DFT results

| Compound | Symmetry | Case | Method | Result | observed |
|---|---|---|---|---|---|
| MgTiO3 | Pm-3m | - | WC | bulk modulus 195 GPa | MgTiO3 (R-3): bulk modulus = 161 GPa (single crystal, high-pressure single-crystal X-ray diffraction) |
| TiCoCuAl | P4mm | +0.5% uniaxial strain along [100] | DFT-PBEsol | density of states N(E) averaged over approximately E_F ± 0.2 eV 0.705 states/eV per atom; mean Fermi velocity ⟨v_F⟩ 3.016 10⁵ m/s; E_strained − E_unstrained 0.178 meV/atom; σ_uniaxial (tensile > 0) 0.782 GPa | - |
| Mn3Co2NiSi6 | Cmmm | on the lattice of Mn3Co2NiGe6 | DFT-r2SCAN | density of states N(E) averaged over approximately E_F ± 0.4 eV 0.403 states/eV per atom; spin polarization around the Fermi energy -16.06 %; largest local spin magnetic moment μ_spin 2.284 μB | - |
| GaInN2 | P3m1 | - | HSE06@PBE | calculated smallest direct gap 1.229 eV | In0.5Ga0.5N (alloy, wurtzite, P63mc): band gap = 1.75 eV (film, 295 K, optical absorption) |